Simulation summary

GW (G0W0@PBEsol) predicts that ilmenite-type lithium niobate (space group R-3) has a theoretical smallest direct gap of 5.957 eV. As measured, LiNbO3 (R3c) has a smallest direct gap of 3.9 eV (single crystal, 298 K, direct transition). evGW0@r2SCAN gives zinc telluride (space group P6₄22) (-0.8% strain applied along the [1-100] axis) a theoretical smallest direct gap of 1.544 eV. Experiment gives unstrained ZnTe (F-43m) a band gap of 2.39 eV (2 K). AM05 predicts that ordered In₀.₅Ga₀.₅S₀.₅Te₀.₅ (space group Pm) (-1% (001) biaxial strain) has a theoretical smallest direct gap of 1.103 eV. HSE06 predicts that RbLaIn2Cl6 (space group R3) has a theoretical smallest direct gap of 4.702 eV, a hole mass (harmonic mean over directions) of 1.945 m_e, a shear modulus (Hill average) of 2.88 GPa, a Young's modulus (Hill average) of 7.90 GPa, an elastic constant C11 of 17.29 GPa and an elastic constant C12 of 13.10 GPa. PBEsol gives chalcopyrite AgInS2 (space group I-42d) (+2% uniaxial strain along [100], other dimensions held) a theoretical smallest direct gap of 0.228 eV. Experiment gives unstrained AgInS2 (chalcopyrite, I-42d) a band gap of 1.91 eV (300 K, direct, photoconductivity). HSE06 gives LaAuSe₂ (space group Pnnm) (same cell size and shape as LaAuS₂) a theoretical smallest direct gap of 2.140 eV. HSE06 predicts that AgTlS (space group P-6m2) has a theoretical smallest direct gap of 0.827 eV. HSEsol predicts that tetracyanoethylene (space group P2₁/c) (under an applied pressure of 1.5 GPa) has a theoretical smallest direct gap of 2.827 eV. HSE06 gives AgScSe₂ (space group I-42d) a theoretical smallest direct gap of 3.006 eV and a hole mass (harmonic mean over directions) of 1.494 m_e. LC-ωPBE predicts that Fr5CuO2Po (space group P4/mmm) (+1.5% uniaxial strain along [110]) has a theoretical smallest direct gap of 6.046 eV. HSE06 predicts that ordered Mg₀.₇₅Hg₀.₂₅Te (space group P-43m) (-1.5% strain applied along the [001] axis) has a theoretical smallest direct gap of 1.925 eV, an energy relative to the unstrained cell of 0.559 meV/atom and a uniaxial stress, positive in tension of -0.340 GPa. r2SCAN+D3(BJ) gives Mo3SSe4Te (space group Cm) (-3.6% biaxial strain in the (100) plane, other dimensions held) a theoretical smallest direct gap of 1.379 eV. LDA gives LiC₂O₂ (space group C2/m) (-1% (010) biaxial strain) a theoretical smallest direct gap of 2.483 eV. HSE06 gives GaAl₂P₃ (space group Imm2) (+1% strain applied along the [100] axis) a theoretical smallest direct gap of 2.669 eV. HSE06 gives Al2In2PAsSb2 (space group Fmm2) (-2% uniaxial strain along [100]) a theoretical smallest direct gap of 0.728 eV, an energy relative to the unstrained cell of 3.176 meV/atom and a uniaxial stress, positive in tension of -1.835 GPa. HSE06 predicts that Li₂BaTiO₄ (space group I-42m) has a theoretical smallest direct gap of 6.322 eV. PBEsol predicts that ordered InAl₀.₅Ga₀.₅Se₃ (space group P1) (under an applied pressure of 4 GPa) has a theoretical smallest direct gap of 0.934 eV. HSE06+D3 gives TeSe₂ (space group R-3m) (+1% strain applied along the [1-100] axis) a theoretical smallest direct gap of 0.599 eV, an energy relative to the unstrained cell of 0.744 meV/atom and a uniaxial stress, positive in tension of 0.741 GPa. DD-RSH-CAM gives Li2BaHfO4 (space group I-42m) (on the lattice of Li2BaTiO4) a theoretical smallest direct gap of 7.340 eV. TASK predicts that Li₄OBrI (space group I4mm) has a theoretical smallest direct gap of 7.085 eV. PBEsol predicts that Zn5Se4Te (space group I-4m2) has a theoretical smallest direct gap of 0.993 eV. ωB97X gives TiSi₅C₆ (space group P3m1) a theoretical smallest direct gap of 6.445 eV. TPSSh gives Na2LiTaS4 (space group P-42m) (-2% uniaxial strain along [100]) a theoretical smallest direct gap of 4.156 eV. PBE0 gives Cs₂CaCl₄ (space group I4/mmm) a theoretical smallest direct gap of 7.203 eV. HSE06 gives ordered Hg₀.₈Zn₀.₂S₀.₄Se₀.₆ (space group Imm2) a theoretical smallest direct gap of 0.382 eV. HSE06 gives silver thiophosphate (space group P-43m) (+1.5% (111) biaxial strain) a theoretical smallest direct gap of 1.976 eV, an energy relative to the unstrained cell of 2.007 meV/atom and a mean in-plane stress, positive in tension of 0.949 GPa. Experiment gives unstrained Ag3PS4 (Pmn21) an optical gap of 2.43 eV (at room temperature, by diffuse reflectance). HISS predicts that YSBr (space group Pmmn) has a theoretical smallest direct gap of 4.355 eV. HSE06 predicts that ordered Ba₀.₅Ca₀.₅AgP (space group P-3m1) has a theoretical smallest direct gap of 1.065 eV. DD-r2SCANH gives CO2 (space group C2) (-3% biaxial strain in the (001) plane, other dimensions held) a theoretical smallest direct gap of 12.92 eV. HSE06 gives SrNiSeO₆ (space group P312) (under an applied pressure of 2 GPa) a theoretical smallest direct gap of 3.155 eV. PBEsol predicts that lithium tetraiodoaluminate (space group I-4) (-1% (100) biaxial strain) has a theoretical smallest direct gap of 3.655 eV. mTASK gives Ca3ZnO4 (space group Cmmm) (-1.6% uniaxial strain along [001]) a theoretical smallest direct gap of 5.087 eV.